Task: estimate the DFT-PBE result for orthorhombic TiNiSi.
Answer: mean atomic volume 13 Å3/atom
Experimentally, it has a volume of 13.19 Å³/atom (diffraction).

Q: What does DFT-r2SCAN give for the wurtzite CdSe(10-10) surface (film 15.2 angstroms in thickness)?
A: The E_vac − E_CBM is 4.6 eV.
In experiments on CdSe (hexagonal, P63mc), the electron affinity is 4.95 eV.

Task: estimate the vdW-DF-cx result for the RhCo(11-20) surface [No. 187] (film 3.9 angstroms in thickness).
Answer: density of states N(E) averaged over approximately EF ± 0.2 eV 1.539 states/eV per atom, spin polarisation near the Fermi level -13.94 % and highest spin magnetic moment among all atomic sites 1.969 μ_B

Task: estimate the DFT-PBE result for the ScCu3In2O6(010) surface [No. 12] (film 4.9 angstroms in thickness).
Answer: E_vac − E_VBM 4.5 eV

Task: estimate the DFT-PBEsol result for grattarolaite (Fe3PO7) [No. 160] (remark: not the ground state).
Answer: unit cell dimension a 8.050 angstrom and length of lattice vector c 6.919 angstrom
In the lab, it shows a = 8.006, c = 6.863 Å (rhombohedral, hexagonal setting, 300 K, powder X-ray diffraction).

Task: estimate the revPBE result for the (010) surface of CdZnO2 [Pmc21] (18.0 Å film).
Answer: E_vac − E_CBM 5.0 eV

Q: What does DFT-PBEsol give for the GaInN2(10-10) surface [No. 166] (film 3.6 angstroms in thickness)?
A: The E_surf is 1.7 J m⁻².

Q: What does DFT-PBE give for a Bi substitutional on Se (BiSe) (site 4 of 4) in CdMn3Se4 [No. 156] (6.25% Bi doping, +2.4% biaxial strain in the (0001) plane)?
A: The unit cell dimension a is 4.356 angstrom, the length of lattice vector c is 13.53 angstrom, the average nearest-neighbor distance at the 4-coordinate dopant site is 2.810 angstrom and the relative variation of the volume per atom is 0.985 %.

Q: What does PBE+D3(BJ) give for BiSb3Se3Te3 [Cm]?
A: The mean atomic volume is 30 Å3/atom.

Task: estimate the DFT-PBE result for the (100) surface of Ti3Pt2NiGe3 [I-4m2] (8.3 Å film).
Answer: calculated Eg 0.0 eV

Task: estimate the MACE-MPA-0 (machine-learned potential) result for the Ni2In3(10-10) surface [No. 164] (film 3.8 angstroms in thickness).
Answer: E_surf 1.1 J m⁻²

Task: estimate the DFT-PBEsol result for the LuNbO4(001) surface [No. 4] (film 5.3 angstroms in thickness).
Answer: E_vac − E_VBM 3.8 eV